Y2Sc2CSn2 (I4/mmm) was studied in r2SCAN, where its a-axis lattice constant equals 4.534 angstrom, its unit-cell parameter c equals 15.73 angstrom, its theoretical density equals 5.311 g cm⁻³, its average nearest-neighbour interatomic distance equals 2.576 angstrom and its smallest interatomic separation equals 2.267 angstrom.
Within r2SCAN, In4P2AsSb (Pm) is found to have an a-axis lattice constant of 7.495 angstrom, a unit cell dimension b of 4.326 angstrom and a unit-cell parameter c of 14.35 angstrom.
Al substituting for In in CsCl-type RhIn (Pm-3m) (1 in 16) was studied in r2SCAN, where its a-axis lattice constant equals 3.197 angstrom, its average distance from the dopant site to its 8 nearest neighbors equals 2.691 angstrom and its relative change in volume per atom equals -1.129 %.
Within r2SCAN+D3(BJ), Ta2Se8ICl (P1) is found to have an a-axis lattice constant of 6.562 angstrom, a unit cell dimension b of 7.168 angstrom, a unit-cell parameter c of 7.552 angstrom, a theoretical density of 6.237 g cm⁻³, an average nearest-neighbour interatomic distance of 2.547 angstrom and an average distance from Ta to its 8 nearest neighbors of 2.646 angstrom.
As substituting for Se in Sr2Cu2ZnO2Se2 (I4/mmm) (25% As) was studied in r2SCAN, where its a-axis lattice constant equals 4.049 angstrom, its unit-cell parameter c equals 18.51 angstrom, its average distance from the dopant site to its 4 nearest neighbors equals 2.410 angstrom and its relative change in volume per atom equals 0.281 %.
A Fe-for-Pt substitution (next to 5 Se and 1 Te) in Ti2Pt2Se7Te (Pm) (1 out of 4) was studied in r2SCAN+rVV10, where its a-axis lattice constant equals 6.322 angstrom, its unit cell dimension b equals 3.655 angstrom, its unit-cell parameter c equals 11.59 angstrom, its average distance from the dopant site to its 6 nearest neighbors equals 2.463 angstrom and its relative change in volume per atom equals -1.163 %.
Within r2SCAN, V5Pt4Pd (P4/mmm) is found to have an a-axis lattice constant of 2.683 angstrom and a unit-cell parameter c of 19.46 angstrom.
Fe3Co (I4/mmm) was studied in PBEsol, where its a-axis lattice constant equals 3.963 angstrom and its unit-cell parameter c equals 11.21 angstrom.
ZrPt7Ge2 (Fmmm) was studied in r2SCAN, where its a-axis lattice constant equals 5.696 angstrom, its unit cell dimension b equals 5.697 angstrom and its unit-cell parameter c equals 20.28 angstrom.
AlSn5Ge8Te14 (Cm) (large pair separation) was studied in PBEsol, where its a-axis lattice constant equals 14.68 angstrom, its unit cell dimension b equals 8.491 angstrom, its unit-cell parameter c equals 25.32 angstrom and its minimum distance between the two aluminum atoms equals 8.596 angstrom.
Sm2BiO2 (I4/mmm) was studied in PBEsol, where its a-axis lattice constant equals 3.902 angstrom, its unit-cell parameter c equals 13.81 angstrom, its theoretical density equals 8.557 g cm⁻³, its average nearest-neighbour interatomic distance equals 2.525 angstrom and its smallest interatomic separation equals 2.254 angstrom. Experimentally, it has a = 3.953 Å (powder).
A N-for-O substitution (next to 1 Ge) in U2SiGeO8 (I-4) (6.25% N doping) was studied in PBEsol, where its a-axis lattice constant equals 5.011 angstrom, its unit-cell parameter c equals 10.95 angstrom, its average nearest-neighbor distance at the doped site equals 1.801 angstrom and its relative change in volume per atom equals -0.848 %.
A B-for-Si substitution in langasite Ba3Fe3Si2NbO14 (1 out of 4) was studied in r2SCAN (remark: not the ground state), where its a-axis lattice constant equals 8.495 angstrom, its unit-cell parameter c equals 5.236 angstrom, its average distance from the dopant site to its 4 nearest neighbors equals 1.501 angstrom and its relative change in volume per atom equals -1.990 %.
FeCoHfSi2 (I-4m2) was studied in r2SCAN, where its a-axis lattice constant equals 3.765 angstrom and its unit-cell parameter c equals 9.318 angstrom.
Within r2SCAN, a Zr-for-Hf substitution (site 2 of 3) in Hf5TiC2N4 (C2/m) (20% Zr doping) is found to have an a-axis lattice constant of 16.56 angstrom, a unit cell dimension b of 3.196 angstrom, a unit-cell parameter c of 5.564 angstrom, an average distance from the dopant site to its 6 nearest neighbors of 2.305 angstrom and a relative change in volume per atom of 0.793 %.
Within r2SCAN, MnFeSi4 (P4/mmm) is found to have an a-axis lattice constant of 2.714 angstrom and a unit-cell parameter c of 10.21 angstrom.
A Zr-for-Gd substitution in anti-Th3P4-type Gd4Sb3 (1 out of 16) was studied in PBEsol, where its a-axis lattice constant equals 9.132 angstrom, its average distance from the dopant site to its 9 nearest neighbors equals 3.221 angstrom and its relative change in volume per atom equals -1.559 %.
Within PBEsol, NaErO2 (R-3m) is found to have an a-axis lattice constant of 3.368 angstrom, a unit-cell parameter c of 16.43 angstrom, a theoretical density of 6.860 g cm⁻³, an average nearest-neighbour interatomic distance of 2.323 angstrom and an average distance from Er to its 6 nearest neighbors of 2.262 angstrom. In the lab, NaErO2 (R-3m) shows a = 3.377, c = 16.573 Å (α-NaFeO2 type).
A Cl-for-O substitution in LaOH (R-3m) (1 out of 8) was studied in HSE06, where its a-axis lattice constant equals 4.140 angstrom, its unit-cell parameter c equals 19.90 angstrom, its average distance from the dopant site to its 4 nearest neighbors equals 2.732 angstrom and its relative change in volume per atom equals 5.137 %.
Mn2IrAl (F-43m) was studied in r2SCAN, where its a-axis lattice constant equals 6.108 angstrom, its theoretical density equals 9.594 g cm⁻³, its average nearest-neighbour interatomic distance equals 2.645 angstrom and its smallest interatomic separation equals 2.645 angstrom.
A P-for-Se substitution (site 1 of 5) in TaW3Se5Te3 (P3m1) (1 out of 15) was studied in r2SCAN+rVV10, where its a-axis lattice constant equals 3.428 angstrom, its unit-cell parameter c equals 26.71 angstrom, its average distance from the dopant site to its 3 nearest neighbors equals 2.402 angstrom and its relative change in volume per atom equals -0.688 %.
Within PBEsol, a Bi-for-In substitution in orthorhombic InS (6.25% Bi doping) is found to have an a-axis lattice constant of 4.079 angstrom, a unit cell dimension b of 11.18 angstrom, a unit-cell parameter c of 3.956 angstrom, an average distance from the dopant site to its 4 nearest neighbors of 2.784 angstrom and a relative change in volume per atom of -2.151 %.
Hf6PtP2 (P-62m) was studied in r2SCAN, where its a-axis lattice constant equals 7.352 angstrom, its unit-cell parameter c equals 3.574 angstrom, its theoretical density equals 13.18 g cm⁻³, its average nearest-neighbour interatomic distance equals 2.730 angstrom and its smallest interatomic separation equals 2.635 angstrom.
A Cr-for-Mo substitution (site 3 of 4) in ordered MoS0.5Se1.5 (Pmm2) (1 out of 8) was studied in r2SCAN+rVV10, where its a-axis lattice constant equals 3.259 angstrom, its unit cell dimension b equals 12.91 angstrom, its unit-cell parameter c equals 5.645 angstrom, its average distance from the dopant site to its 6 nearest neighbors equals 2.411 angstrom and its relative change in volume per atom equals -1.104 %.